Calculated properties

Q: What does PET-OMAD-S (machine-learned potential) give for rhombohedral ZnCdC2O6 in R-3, #148?
A: The bulk modulus is 114 GPa.

Q: What does PBEsol give for tetragonal In2NP in P-4m2, #115?
A: The bulk modulus is 91 GPa.

Q: What does PBEsol give for AlSb?
A: The bulk modulus is 54 GPa.
Measurements on AlSb (F-43m) find a bulk modulus of 57 GPa (zincblende, EDXD).

Q: What does PBEsol give for alpha-Sn (biaxial ε_∥ = +3%, (001) plane)?
A: The bulk modulus is 37 GPa.
Experimentally, unstrained Sn (Fd-3m) has a bulk modulus of 42.5 GPa (semiconducting form).

Task: estimate the PBEsol result for cubic Al4PN3 in P-43m, #215.
Answer: bulk modulus 155 GPa

Q: What does PBE give for cubic HfNiGe in F-43m, #216?
A: The bulk modulus is 143 GPa.

Task: estimate the PBEsol result for rocksalt NbC in Fm-3m, #225.
Answer: bulk modulus 322 GPa
In the lab, it shows a bulk modulus of 300 GPa (room-temperature experiment of Brown et al. 1966).

Task: estimate the PBEsol result for tetragonal Pb2ZnSe2Te in I4/mmm, #139.
Answer: bulk modulus 52 GPa

Task: estimate the PET-OMat-S (machine-learned potential) result for hexagonal RhAl in P63/mmc, #194.
Answer: bulk modulus 162 GPa

Task: estimate the PET-OMAD-S (machine-learned potential) result for LaGeSi in P63/mmc.
Answer: bulk modulus 73 GPa

Task: estimate the GFN1-xTB (tight binding) result for cubic B4PN3 in P-43m, #215.
Answer: bulk modulus 293 GPa

Task: estimate the PET-OMAD-S (machine-learned potential) result for tetragonal Ag2InGaTe4 in I-4, #82.
Answer: bulk modulus 43 GPa

Q: What does PET-OMAD-S (machine-learned potential) give for tetragonal TiIr3 in I4/mmm, #139?
A: The bulk modulus is 299 GPa.

Q: What does PBEsol give for B2 RuTi?
A: The bulk modulus is 234 GPa.

Task: estimate the PBEsol result for hawleyite (CdS) (biaxial ε_∥ = -1.2%, (001) plane).
Answer: bulk modulus 63 GPa
In the lab, unstrained CdS (P63mc) shows a bulk modulus of 62 GPa.

Q: What does r2SCAN give for MoZr3N4 in P-6m2?
A: The bulk modulus is 273 GPa.